PBE0 gives YSc4AlN6 in P4mm a computed lowest direct bandgap of 1.357 eV.
AM05 gives Ga2O3 in R-3 (on the lattice of Al2O3) a computed lowest direct bandgap of 4.082 eV. When unstrained Ga2O3 (β, monoclinic, C2/m) is measured, the smallest direct gap is 4.76 eV.
PBE0@PBE gives ordered Si0.5Sn0.5 in P6_3mc (at a pressure of 2 GPa) a computed lowest direct bandgap of 1.331 eV.
HSE06@PBE gives a 2D slab of gallium telluride (GaTe) (-1% in-plane biaxial strain) a computed lowest direct bandgap of 2.757 eV.
r2SCAN+D3(BJ) gives ordered In0.75Ga0.25P in P-4m2 a computed lowest direct bandgap of 0.999 eV. In the lab, In0.75Ga0.25P (P63mc) shows a band gap of 1.6 eV (nanostructure, 10 K, photoluminescence assigned to band-to-band emission).
PBE predicts that ordered Mg0.25Zn0.75S in Pmm2 ((001) plane strained biaxially by +1%) has a computed lowest direct bandgap of 2.204 eV. As measured, Mg0.25Zn0.75S (alloy, P63mc) has a band gap of 3.95 eV (film, 300 K, optical transmission).
PBE predicts that W4SeTe7 in P3m1 (+2% biaxial strain in the (0001) plane, other dimensions held) has a computed lowest direct bandgap of 0.482 eV.
PBE gives RbCuO in I4/mmm (I-4m2 starting geometry) a computed lowest direct bandgap of 1.187 eV.
HSE06@PBE predicts that a sheet of In2GaSe2S (-0.75% uniaxial strain along a shortest lattice vector) has a computed lowest direct bandgap of 2.437 eV.
r²SCAN gives BaPbZr2O6 in I-42m a computed lowest direct bandgap of 3.921 eV.
PBE gives GeSi2O6 in C222 (ε_[001] = -0.8%, uniaxial) a computed lowest direct bandgap of 4.562 eV.
HSE06@PBE gives 3R-tungsten disulfide in R3m (at a pressure of 0.5 GPa) a computed lowest direct bandgap of 2.418 eV. In the lab, WS2 (3R, R3m) at ambient pressure shows a smallest direct gap of 2.06 eV (77 K, A exciton transition energy, exciton binding not added).